Calculated properties

At the HSE06 level, the neutral O vacancy (site 5 of 5) in ordered Hf$_{0.5}$Zr$_{0.5}$O$_2$ in #109 (48 atoms per supercell) shows a computed largest E$_g$ near the Fermi energy of 3.401 eV and a computed energy separation between the highest filled and lowest empty states of 2.137 eV.
At the HSE06 level, Ta replacing vanadium in m-LaVO$_4$ (sublattice concentration 1/4) shows a computed largest E$_g$ near the Fermi energy of 5.191 eV and a computed energy separation between the highest filled and lowest empty states of 5.191 eV. As measured, undoped LaVO4 (monoclinic monazite, P21/c) has a band gap of 3.5 eV (powder).
According to HISS, Pb$_7$S$_3$Se$_4$ in #8 has a computed largest E$_g$ near the Fermi energy of 0.937 eV and a computed energy separation between the highest filled and lowest empty states of 0.937 eV.
At the HSE06+D3(BJ) level, S replacing O (2-fold site) in MgMoO$_4$ in #15 (sublattice concentration 1/24) shows a computed largest E$_g$ near the Fermi energy of 3.453 eV and a computed energy separation between the highest filled and lowest empty states of 3.453 eV. Experiment gives undoped MgMoO4 (C2/m) a band gap of 4.97 eV (single crystal, optical absorption edge).
According to r2SCANh, Fe replacing Mn in MnAlF$_5$ in #63 (sublattice concentration 1/6) has a computed largest E$_g$ near the Fermi energy of 3.334 eV, a computed energy separation between the highest filled and lowest empty states of 3.334 eV, a net spin magnetisation per cell of 29 μ_B and a maximum local spin moment of 4.396 μ_B.
According to MS1, Pb replacing Ag (site 1 of 2) in Ag$_2$InAlTe$_4$ in #82 (sublattice concentration 1/10) has a computed largest E$_g$ near the Fermi energy of 1.030 eV and a computed energy separation between the highest filled and lowest empty states of 0.000 eV.
According to r2SCAN+D3(BJ)-ATM, a neutral Al vacancy (site 2 of 3) in ScAlN2 in P4mm (48-atom cell) (remark: doubtful: the moment doesn't fit the electron count, so bands are partly filled on this k-mesh) has a computed largest E$_g$ near the Fermi energy of 0.607 eV and a computed energy separation between the highest filled and lowest empty states of 0.000 eV.
At the HSE06 level, Sb replacing Mo in W$_3$MoS$_3$Se$_5$ in #6 (sublattice concentration 1/4) shows a computed largest E$_g$ near the Fermi energy of 0.645 eV and a computed energy separation between the highest filled and lowest empty states of 0.000 eV.
At the LAK level, ordered Sn$_{0.4}$Ge$_{0.6}$Te in #8 shows a computed largest E$_g$ near the Fermi energy of 0.554 eV and a computed energy separation between the highest filled and lowest empty states of 0.554 eV.
According to HSE06, B replacing Si (6-fold site) in BaSi$_4$O$_9$ in #188 (sublattice concentration 1/8) has a computed largest E$_g$ near the Fermi energy of 3.689 eV, a computed energy separation between the highest filled and lowest empty states of 2.107 eV, a net spin magnetisation per cell of 1 μ_B and a maximum local spin moment of 0.615 μ_B.
According to HSE06, the neutral N vacancy in KH$_2$N in #18 (32 atoms per supercell) (remark: doubtful: the moment doesn't fit the electron count, so bands are partly filled on this k-mesh) has a computed largest E$_g$ near the Fermi energy of 2.873 eV, a computed energy separation between the highest filled and lowest empty states of 0.000 eV, a net spin magnetisation per cell of 0.750 μ_B and a maximum local spin moment of 0.020 μ_B.
At the HSE06+D3(BJ) level, the neutral Zn vacancy in ZnTe in #166 (28 atoms per supercell) (remark: doubtful: the moment doesn't fit the electron count, so bands are partly filled on this k-mesh) shows a computed largest E$_g$ near the Fermi energy of 1.712 eV, a computed energy separation between the highest filled and lowest empty states of 0.000 eV, a net spin magnetisation per cell of 0.750 μ_B and a maximum local spin moment of 0.111 μ_B. Experiment gives undoped ZnTe (F-43m) a band gap of 2.26 eV.
According to DD-RSH-CAM, the neutral Te vacancy in Hf$_3$S$_5$Te in #157 (54 atoms per supercell) has a computed largest E$_g$ near the Fermi energy of 1.227 eV.
According to DSH, the neutral Li vacancy in ordered Cs$_{1.5}$Li$_{1.5}$As in #166 (32 atoms per supercell) (remark: doubtful) has a computed largest E$_g$ near the Fermi energy of 1.091 eV and a computed energy separation between the highest filled and lowest empty states of 1.091 eV.
According to GW (G₀W₀@HSE06), AgAl$_3$As$_2$Te$_2$ in #115 has a computed largest E$_g$ near the Fermi energy of 1.619 eV and a computed energy separation between the highest filled and lowest empty states of 1.619 eV.
At the HSE06 level, Zn2KBO3Br2 in R32, rhombohedral shows a computed largest E$_g$ near the Fermi energy of 5.429 eV and a computed energy separation between the highest filled and lowest empty states of 5.429 eV. In the lab, it shows an optical gap of 5.93 eV (UV absorption).
At the HISS level, Gd replacing Cd in stannite Cu$_2$CdSnS$_4$ in #121 (sublattice concentration 1/4) shows a computed largest E$_g$ near the Fermi energy of 1.204 eV and a computed energy separation between the highest filled and lowest empty states of 0.000 eV. Experiment gives undoped Cu2CdSnS4 (I-42m) an optical gap of 1.37 eV.
At the r2SCAN level, the neutral In vacancy (site 2 of 2) in Sc$_4$In$_3$AlN$_8$ in #25 (32 atoms per supercell) shows a computed largest E$_g$ near the Fermi energy of 0.966 eV and a computed energy separation between the highest filled and lowest empty states of 0.000 eV.
At the DD-PBE0 level, β-InSe shows a computed largest E$_g$ near the Fermi energy of 1.266 eV and a computed energy separation between the highest filled and lowest empty states of 1.266 eV. Measurements on InSe (P63/mmc) find a band gap of 1.34 eV (12 K, photoluminescence).
At the HSE06 level, a neutral Se vacancy (next to 2 Ge and 1 Sn) in a sheet of Ge6SnSe8 (30-atom cell) shows a computed largest E$_g$ near the Fermi energy of 1.304 eV and a computed energy separation between the highest filled and lowest empty states of 1.304 eV.
At the HSE06 level, P substituting for O (site 1 of 2) in Ni2FeTaO6 in R3 (1 in 24) (remark: doubtful) shows a computed largest E$_g$ near the Fermi energy of 1.513 eV.
According to HSE06, a neutral Cd-on-Mg antisite (site 2 of 3) in Mg3Cd3S5Se in Pm (24-atom cell) has a computed largest E$_g$ near the Fermi energy of 2.455 eV and a computed energy separation between the highest filled and lowest empty states of 2.455 eV.
At the HSE06 level, the neutral S vacancy (site 5 of 5) in a sheet of Pt$_3$TeS$_5$ (27 atoms per supercell) shows a computed largest E$_g$ near the Fermi energy of 0.751 eV and a computed energy separation between the highest filled and lowest empty states of 0.751 eV.
At the DD-RSH-CAM level, P replacing S in CsCuS in #63 (sublattice concentration 1/12) (remark: doubtful) shows a computed largest E$_g$ near the Fermi energy of 2.603 eV.